With r2SCAN+rVV10, we obtain for the (001) face of LaLuSe$_3$ (No. 63) a surface energy of 0.9 J m-2.
With our DFT code (LDA), we obtain for In in a dilute Rh–In alloy at 350 °C and +0.5 GPa (remark: positive pressure is hydrostatic tension) an E$_b$(solute–vacancy) of 0.252 eV, an exchange barrier E$_{ex}$ of 0.832 eV, a relaxation volume of the impurity atom of 4.91 Å^3 and a solute diffusion coefficient as log₁₀ D (D in cm²/s) of -30.51.
With HSE06, we obtain for PbLu3V4O16 (I-42m) a calculated band gap of 2.1 eV.
With PBE, we obtain for L12 TiIr3 (Pm-3m) a volume of 15 Å³/atom. Measurements on TiIr3 (Pm-3m) find a volume of 14.36 Å³/atom (diffraction).
Calculations on Cl|Si6|NC at −2% strain with 16×10¹² holes per cm² with VASP (PBE, rigid bands) yield a band gap change due to the Stark effect of -86 meV, a gate bias (V$_G$) of -2.14 V and a capacitance equivalent thickness of 1.69 nm.
Calculations on CsSn2Br5 (I4/mcm) with r2SCAN+rVV10 yield a magnetic moment per atom of 0.0 Bohr magnetons per atom.
Calculations on the F–Si(O)–O–Si–H dimer under a strain of +1% with PBE yield a strain and steric energy of 0.52 eV per dimer and an ionization potential (IP) of 5.79 eV.
Calculations on Pd(100)|MgO|NiO|MgO at +1.6% strain with PBE+U yield an electronic work function φ of 3.38 eV, an ordering energy (ΔE$_{ord}$) of 92.2 meV, a stress in the film of -15.0 N/m and a separation work of 0.735 J m-2.
With r2SCAN, we obtain for InHf2SbO8 (Pc) a formation energy of -2.7 eV per atom.
Calculations on LiBa2ScSi2 (P-4m2) with r2SCAN+rVV10 yield a magnetic moment per atom of 0.0 Bohr magnetons per atom.
With VASP (PBE), we obtain for Pd on Rh(100) (substrate temperature 400 K, deposition rate 0.02 ML/s) an activation energy for terrace diffusion of 0.694 eV, a log10 island density (cm^-2) of 12.31, a share of the seed surface remaining bare after 1 ML of growth of 13.7 % and a fraction of atoms incorporated into the seed layer by exchange of 0.0 %.
Calculations on Si: silicon with 1 N and 2 O added, and 2 Si removed, in charge state −1, structure 66dc7c with r2SCAN yield an E − E$_{initial}$ of -0.54 eV.